First-principles data

NaCl-type ZnSe; PBE+D3(BJ); volume: 18.5 Å³/atom; vs lab value: ZnSe (F-43m): volume = 22.76 Å³/atom (diffraction)
zinc-blende GaP in F-43m; LDA; volume: 19.7 Å³/atom; vs lab value: volume = 20.24 Å³/atom (diffraction)
3R-WSe2 in #160; GFN1-xTB (tight binding) (remark: doubtful: it relaxed to a cell whose proportions differ from the given one's by over 8%); volume: 18.7 Å³/atom; vs lab value: WSe2 (P63/mmc): volume = 20.26 Å³/atom (diffraction)
ZnMgBa4As4 in #23; PET-OMat-S (machine-learned potential); volume: 32.1 Å³/atom